First-principles data

When a sheet of 4H-tin disulfide (1L nanosheet) is calculated with PBEsol+D3(BJ), the electron affinity is 5.31 eV. Experimentally, SnS2 (P-3m1) has an electron affinity of 4.2 eV.

When SnGeO4 (Cmmm, No. 65) is calculated with GGA-PBE, the lattice constant a is 6.524 Å, the lattice constant b is 6.637 Å and the lattice constant c is 3.077 Å.

When AlGa2N3 (Fmm2, No. 42) is calculated with rVV10 (remark: doubtful: it relaxed to a cell whose proportions differ from the given one's by over 8%), the volume is 13.8 Å³ per atom.

We ran SevenNet-l3i5 (machine-learned potential) on Ti3CoPd2Ge3 (Amm2, No. 38) and found that its shear modulus (Hill average) is 52.00 GPa and its Young's modulus (Hill average) is 140.1 GPa.

We ran GGA-PBEsol on a (001)-oriented tetragonal scheelite bismuth vanadate surface (I41/a, No. 88) (film thickness 8.7 Å) and found that its surface energy is 0.46 J/m².

We ran LAK on a (001)-oriented Al4GeO8 surface (C2/m, No. 12) (film thickness 22.8 Å) (remark: doubtful: it includes the strain energy of another functional's geometry) and found that its surface energy is 1.70 J/m².

When the point defect V_N^{×} in AlN (aluminum nitride) (36-atom simulation cell, -0.5% equibiaxial strain parallel to (0001)) is calculated with GGA-PBEsol, the calculated widest gap near the Fermi level is 2.800 eV and the calculated gap between filled and empty levels is 0.000 eV. In experiments on undoped AlN (P63mc), the band gap is 6.02 eV.

We ran GGA-PBE on the (110) face of stishovite (silica) (P42/mnm, No. 136) (film thickness 11.9 Å) and found that its electron affinity is 3.97 eV. In experiments on SiO2 (phase not stated), the electron affinity is 0.9 eV.

When a (100)-oriented ScAlPAs surface (Pmn21, No. 31) (film thickness 8.2 Å) is calculated with r²SCAN (remark: doubtful: the cells may differ in a second way, such as a distortion that only some of them made, so their differences needn't come from the stated change), the ionization potential is 4.77 eV.

We ran PET-MAD-S 1.6 (machine-learned potential) on a (100)-oriented ZrTiN surface (Cmmm, No. 65) (film thickness 3.5 Å) and found that its surface energy is 2.17 J/m².

When K4ZnP2 (R-3m, No. 166) is calculated with RPBE (remark: doubtful: it includes the strain energy of another functional's geometry), the formation energy is -0.39 eV per atom.

We ran LDA+SOC on a sheet of SnSSe (C2/m, No. 12) (1L nanosheet) and found that its ionization potential is 6.32 eV.

When the point defect V_Li^{×} (14-fold site) in Li2Ga (Cmcm, No. 63) (36-atom simulation cell) is calculated with r²SCAN, the density of states within about 0.4 eV of the Fermi level is 0.243 states/eV per atom.

When a (010)-oriented SrSiN2 surface (P21/c, No. 14) (film thickness 3.6 Å) is calculated with GGA-PBE (remark: doubtful: it includes the strain energy of another functional's geometry), the surface energy is 1.31 J/m².

When GeSiO4 (P21/c, No. 14) is calculated with HSE06@PBE, the calculated band gap is 4.56 eV.

We ran PBE+D3(BJ) on the point defect Ta_W in WMoS2Se2 (P3m1, No. 156) (1/4 substitution) and found that its substitution energy is -0.67 eV.

When the point defect C_B in V5B2Si (Fmmm, No. 69) (1/8 substitution) is calculated with GGA-PBEsol, the substitution energy is 0.34 eV.

When the (110) face of HgTe (mercury telluride) (F-43m, No. 216) (film thickness 13.8 Å) is calculated with GGA-PBEsol, the electron affinity is 4.56 eV. Measurements on HgTe (F-43m) find an electron affinity of 5.5 eV.

When a sheet of Sn5S7Se3 (Cm, No. 8) (2 monolayers) is calculated with PBE+D3(BJ), the calculated band gap is 0.83 eV. Experimentally, bulk SnS1.4Se0.6 (alloy, P-3m1) has a band gap of 1.65 eV (300 K, optical absorption).

When a (001)-oriented Pd3B surface (Pnma, No. 62) (film thickness 12.1 Å) is calculated with r²SCAN+rVV10, the work function is 4.99 eV.

We ran GGA-PBE on NaSbSSe (R3m, No. 160) and found that its shear modulus (Hill average) is 23.08 GPa, its Young's modulus (Hill average) is 57.93 GPa, its elastic constant C11 is 81.71 GPa, its elastic constant C12 is 24.69 GPa and its elastic constant C13 is 22.89 GPa.

When the (001) face of KF (potassium fluoride) (Fm-3m, No. 225) (film thickness 13.5 Å) is calculated with GGA-PBEsol, the electron affinity is 0.69 eV.

We ran WC on the (010) surface of SnGe2STe2 (Cm) (4.2 Å film) (remark: doubtful: it includes the strain energy of another functional's geometry) and found that its surface energy is 0.32 J/m².

We ran PBE+D3(BJ) on a sheet of SnPtS4 (P2/m, No. 10) (2 monolayers) and found that its cleavage energy is 0.44 J/m².

We ran PBEsol+D3(BJ) on a sheet of LaOBiSeS (remark: doubtful: it includes the strain energy of another functional's geometry) and found that its energy of mixing from LaOBiS2 and LaOBiSe2 as such sheets is -15.30 meV/atom.

When the (100) face of K2S3 (potassium trisulfide) (Cmc21, No. 36) (film thickness 11.0 Å) is calculated with GGA-PBE, the electron affinity is 3.35 eV.

When the point defect H_i^{×} in Li3Pb (Fm-3m, No. 225) (32-atom cell, Pb-rich growth conditions) is calculated with PET-OMAD-S (machine-learned potential), the formation energy is 0.23 eV.

When Cd2Zn2Te3Se (Fmm2, No. 42) is calculated with PBE+D3, the mean electron effective mass is 0.06 electron masses.

We ran PET-OMAD-S (machine-learned potential) on MgZnGe2Te6 (Pm) and found that its volume is 28.1 Å³ per atom.

We ran GGA-PBEsol on the (100) surface of TlSe-type TlInS2 (I4/mcm) (3.9 Å film) and found that its calculated band gap is 1.49 eV. Measurements on bulk TlInS2 (monoclinic layered, C2/c) find a band gap of 2.23 eV (300 K, optical measurements).

When the (110) surface of Na3Cl2Br (I4/mmm) (5.7 Å film) is calculated with GGA-PBEsol, the surface energy is 0.15 J/m².

When a neutral Se vacancy (next to 3 W) in WMoSe4 (P-6m2) (under +0.75% of biaxial strain in the (0001) plane, 24-atom cell) is calculated with HSE, the calculated widest gap near the Fermi level is 1.015 eV and the calculated gap between filled and empty levels is 1.015 eV. As measured, Mo0.5W0.5Se2 (monolayer, P63/mmc) has an optical gap of 1.63 eV (monolayer, 12 K, photoluminescence).